Computed values

AgTaN2 in I-42d
functional: DFT-PBEsol
density: 9.107 g/cm³
mean distance to the nearest neighbour: 2.035 Å
lattice constant a: 4.978 Å
lattice constant c: 9.325 Å
mean distance from Ag to its 4 nearest neighbours: 2.307 Å

Ba6HfZr3O14 in Amm2
functional: DFT-r2SCAN
density: 6.487 g/cm³
mean distance to the nearest neighbour: 2.257 Å
lattice constant a: 5.930 Å
lattice constant b: 5.930 Å
lattice constant c: 21.84 Å
mean distance from Hf to its 6 nearest neighbours: 2.085 Å

SrCaSnO4 in Cmcm
functional: DFT-HSE06
density: 5.152 g/cm³
mean distance to the nearest neighbour: 2.104 Å
lattice constant a: 5.704 Å
lattice constant b: 12.30 Å
lattice constant c: 5.704 Å
mean distance from Sr to its nearest neighbour: 2.335 Å

Cu2RuBr6 in R-3
functional: rev-vdW-DF2
density: 5.517 g/cm³
mean distance to the nearest neighbour: 2.529 Å
lattice constant a: 6.482 Å
lattice constant c: 17.56 Å
mean distance from Cu to its 6 nearest neighbours: 2.616 Å

Ta2Pd18In3Ga in I4/mmm
functional: DFT-r2SCAN
density: 12.04 g/cm³
mean distance to the nearest neighbour: 2.755 Å
lattice constant a: 5.596 Å
lattice constant c: 23.71 Å
mean distance from Ga to its 12 nearest neighbours: 2.817 Å
mean distance from In to its 12 nearest neighbours: 2.797 Å

Zn5Hg3Se4Te4 in Cm
functional: DFT-r2SCAN
density: 6.495 g/cm³
mean distance to the nearest neighbour: 2.558 Å
lattice constant a: 14.88 Å
lattice constant b: 8.548 Å
lattice constant c: 7.056 Å
β of the conventional cell: 90.08 °

scheelite-type calcium molybdate in I4_1/a
functional: DFT-HSE06
density: 4.210 g/cm³
mean distance to the nearest neighbour: 1.881 Å
lattice constant a: 5.247 Å
lattice constant c: 11.46 Å
mean distance from Ca to its 8 nearest neighbours: 2.477 Å
measured: density 4.35 g/cm³ (tetragonal, 298 K), a = 5.228, c = 11.438 Å (tetragonal scheelite, powder XRD)

Hf5Ti3Ru2 in P1
functional: DFT-r2SCAN
density: 11.11 g/cm³
mean distance to the nearest neighbour: 2.714 Å
lattice constant a: 5.567 Å
lattice constant b: 5.643 Å
lattice constant c: 6.408 Å
mean distance from Ti to its 14 nearest neighbours: 3.097 Å

Ga8Se3S5 in Cm
functional: r²SCAN+D3(BJ)
density: 4.386 g/cm³
mean distance to the nearest neighbour: 2.353 Å
lattice constant a: 32.05 Å
lattice constant b: 3.645 Å
lattice constant c: 6.305 Å
β of the conventional cell: 101.0 °

Fr2NiHF3 in Fmm2
functional: DFT-HSE06
density: 5.218 g/cm³
mean distance to the nearest neighbour: 2.104 Å
lattice constant a: 8.247 Å
lattice constant b: 9.433 Å
lattice constant c: 9.208 Å
mean distance from H to its nearest neighbour: 1.480 Å

Pd4SeS3 in P-1
functional: DFT-r2SCAN
density: 6.925 g/cm³
mean distance to the nearest neighbour: 2.350 Å
lattice constant a: 6.510 Å
lattice constant b: 6.593 Å
lattice constant c: 6.715 Å
mean distance from Se to its 4 nearest neighbours: 2.457 Å

Pb10Mg2Te3Se6S3 in I4/mmm
functional: DFT-HSE06
density: 7.340 g/cm³
mean distance to the nearest neighbour: 2.893 Å
lattice constant a: 6.189 Å
lattice constant c: 36.30 Å
mean distance from S to its nearest neighbour: 2.640 Å
mean distance from Te to its nearest neighbour: 2.973 Å

Ni8Zn3Hg3Ge2 in Amm2
functional: DFT-r2SCAN
density: 11.00 g/cm³
mean distance to the nearest neighbour: 2.510 Å
lattice constant a: 6.208 Å
lattice constant b: 6.181 Å
lattice constant c: 11.11 Å
mean distance from Zn to its 12 nearest neighbours: 2.670 Å

InGa3Al2As2Sb4 in P1
functional: DFT-r2SCAN
density: 5.045 g/cm³
mean distance to the nearest neighbour: 2.544 Å
lattice constant a: 7.414 Å
lattice constant b: 7.418 Å
lattice constant c: 7.424 Å
mean distance from Ga to its 4 nearest neighbours: 2.601 Å

MgHfTiO5 in Cmc2_1
functional: DFT-r2SCAN
density: 5.611 g/cm³
mean distance to the nearest neighbour: 1.944 Å
lattice constant a: 3.862 Å
lattice constant b: 9.996 Å
lattice constant c: 10.14 Å
mean distance from Ti to its 6 nearest neighbours: 1.995 Å

Cs3KHf4Te8 in R3m
functional: DFT-r2SCAN
density: 6.697 g/cm³
mean distance to the nearest neighbour: 3.109 Å
lattice constant a: 8.342 Å
lattice constant c: 26.82 Å
mean distance from K to its 6 nearest neighbours: 3.652 Å
mean distance from Cs to its 6 nearest neighbours: 3.704 Å